Calculated properties

DFT (PBE) predicts that Au2 O4 Pb1 Pd1 (I4̄m2) (remark: without LO-TO splitting) has a highest zone-center phonon frequency of 448 cm⁻¹.

r2SCAN meta-GGA predicts that B2 CoAl (Pm-3m) (at 20 GPa) (remark: without LO-TO splitting) has a highest zone-center phonon frequency of 402 cm⁻¹.

MACE-MPA-0 (machine-learned potential) predicts that Mg2HfTiO6 (Fm-3m) (remark: without LO-TO splitting) has a highest zone-center phonon frequency of 912 cm⁻¹.

MACE-MPA-0 (machine-learned potential) predicts that NiAs-type NiSb (remark: without LO-TO splitting) has a highest zone-center phonon frequency of 245 cm⁻¹.

revTPSS gives diamond cubic Sn (remark: without LO-TO splitting) a highest zone-center phonon frequency of 188 cm⁻¹. Experiment gives Sn (alpha-Sn, diamond structure, Fd-3m) a highest zone-centre phonon of 197 cm⁻¹ (film, Raman spectroscopy).

DFT (PBE) predicts that Ge1 Sn1 (Fmmm) (remark: without LO-TO splitting) has a highest zone-center phonon frequency of 192 cm⁻¹.

PET-MAD-S 1.6 (machine-learned potential) predicts that wurtzite InSb (P6₃mc) (+2% (101̄0) biaxial strain, out-of-plane dimension fixed) (remark: without LO-TO splitting) has a highest zone-center phonon frequency of 168 cm⁻¹. Experiment gives unstrained InSb (zincblende, F-43m) a highest zone-centre phonon of 179.6 cm⁻¹ (300 K, polarized micro-Raman).

DFT (PBEsol) gives β-Si₃N₄ (P6₃/m) (ε_biax = +1.2% in the (0001) plane) (remark: without LO-TO splitting) a highest zone-center phonon frequency of 1019 cm⁻¹. Experiment gives unstrained Si3N4 (beta, P63/m) a highest zone-centre phonon of 1045 cm⁻¹ (ceramic, 300 K, micro-Raman).

DFT (PBE) predicts that CaPbTe2 (P4/mmm) (+0.8% biaxial strain in the (001) plane) (remark: without LO-TO splitting) has a highest zone-center phonon frequency of 144 cm⁻¹.

MACE-MPA-0 (machine-learned potential) gives Hf1 O4 V1 (P2₁) (remark: doubtful; without LO-TO splitting) a highest zone-center phonon frequency of 768 cm⁻¹.

PET-OMat-S (machine-learned potential) predicts that Co1 Fe1 N2 (P4̄m2) (ε_biax = +0.8% in the (001) plane) (remark: without LO-TO splitting) has a highest zone-center phonon frequency of 607 cm⁻¹.

SevenNet-0 (machine-learned potential) predicts that In1 Na1 O1 (P4/mmm) (remark: without LO-TO splitting) has a highest zone-center phonon frequency of 237 cm⁻¹.